InGaAl3N5 [R3m], +2% biaxial strain in the (0001) plane
functional: PBE
theoretical direct gap E_g,dir: 1.238 eV

trigonal Ga4S3Se5Tl4 [P3m1, #156]
functional: PET-MAD-S 1.6+D3(BJ) (machine-learned potential)
volume per atom: 26.3 Å3/atom

monoclinic Na2O3Ti [C2/c, #15], uniaxial strain ∥ [001]: +1%
functional: r2SCAN0
theoretical band-gap energy: 6.10 eV

Na5Cl3I2 [C2/m], +0.5% biaxial strain in the (001) plane
functional: PBE
volume per atom: 27.9 Å3/atom

GeSSb2Te3, 2D sheet, +1.6% uniaxial strain along the shortest lattice vector
functional: rVV10
remark: doubtful
ionization potential: 4.57 eV

TaW2 [Fmmm]
functional: PBEsol
remark: without LO-TO splitting
highest phonon wavenumber at q = 0 (without LO–TO splitting): 194 cm-1

inverse spinel magnesium gallate [Imma, #74]
functional: PBEsol
remark: doubtful: the differences between the cells may be largely numerical noise or rounding
conduction-band effective mass: 0.26 m0

tetragonal AlFeLa2O6 [P4/mmm, #123], P = 3 GPa
functional: PBE
(V − V_0)/V_0: -1.503 %

orthorhombic HfO8SiSn2 [Cmm2, #35]
functional: PBEsol
conduction-band effective mass: 0.31 m0

TiMnS4 [P21/c]
functional: WC
magnetic moment: 0.32 Bohr magnetons per atom

tetragonal Bi2LiNaSe4 [P4mm, #99]
functional: mBJ
directional harmonic mean hole mass ⟨1/m_h*⟩⁻¹: 0.119 m0

γ-Si3N4 [Fd-3m]
functional: PBEsol
volume per atom: 8.3 Å3/atom
experimental value: Si3N4 (P63/m): volume 10.40 Å³/atom (295 K, diffraction)